compound; space group; case; functional; volume per atom [Å³/atom]; experiment
HfBaN2; P4/nmm, No. 129; -; r²SCAN+rVV10; 17.7; -
Ir2Zr7Te2; Imm2, No. 44; no spin; r²SCAN; 22.2; -
Pd4Nb5P4; I4/m, No. 87; -; r²SCAN; 15.0; volume = 14.86 Å³/atom (295 K, diffraction)
Cu6ZnGe; P-6m2; -; r²SCAN+rVV10; 11.9; -
Co2Tb4C3; P2/m, No. 10; -; r²SCAN; 17.9; -
Ba2GeTe2Se2; P21/m, No. 11; -; r²SCAN+rVV10; 33.8; volume = 33.13 Å³/atom (diffraction)
α-manganese monoarsenide; -; -; OFR2; 15.8; MnAs (Pnma): volume = 16.73 Å³/atom (diffraction)
AgScO2; P63/mmc; -; r²SCAN+rVV10; 13.6; -
Sr2SiS4; P21, No. 4; -; r²SCAN+rVV10; 24.1; -
magnesium monoxide; -; -; r²SCAN+rVV10; 9.2; volume = 9.35 Å³/atom (300 K, diffraction)
ScNbO4; I41md; no spin; r²SCAN; 11.9; -
CuZr2; I4/mcm, No. 140; -; r²SCAN; 19.0; CuZr2 (I4/mmm): volume = 19.33 Å³/atom (diffraction)
MoTiB; Cmcm, No. 63; -; r²SCAN+rVV10; 12.1; -
C15 Laves phase BaPd2; Fd-3m; -; r²SCAN; 21.5; -
ThPd5Al2; I4/mmm; -; r²SCAN; 16.4; -
Ni12Y2P7; P-6, No. 174; -; r²SCAN; 12.2; -
yttrium scandium gallium garnet; Ia-3d, No. 230; -; r²SCAN; 12.2; -
antiperovskite GaMn3C; -; -; optB86b-vdW; 10.8; volume = 11.83 Å³/atom (diffraction)
Bi6O8S; R-3, No. 148; -; HSE06; 19.3; -
Hf3GeO8; I-42m, No. 121; -; HSE06; 10.8; -
NiAs-type beryllium selenide; -; -; r²SCAN; 14.8; -
Al2IrLi; Fm-3m, No. 225; -; r²SCAN; 13.5; volume = 13.54 Å³/atom (diffraction)
HfZr5N5; C2/m; -; OFR2; 13.0; -
NiCo2Ge2; Pmma, No. 51; -; PBEsol; 12.1; -
BiLi2Na; P-3m1, No. 164; -; r²SCAN+rVV10; 23.8; -
Mg3FeO4; C2/m; -; r²SCAN+U; 9.6; -
RhZnLa2O6; P21/c, No. 14; -; r²SCAN; 12.5; volume = 12.50 Å³/atom (diffraction)
K3SiNO3F6; P63/mmc, No. 194; -; r²SCAN+rVV10; 13.2; -
NiErSi3; Cmmm, No. 65; -; r²SCAN; 15.9; volume = 16.12 Å³/atom (295 K, diffraction)
HgCu2SiTe2S2; C2, No. 5; -; r²SCAN; 23.3; -
Pb3P4O13; P-1; -; HSE06; 14.2; volume = 13.81 Å³/atom (diffraction)
Y2GaTe; Cmcm; -; r²SCAN; 26.5; -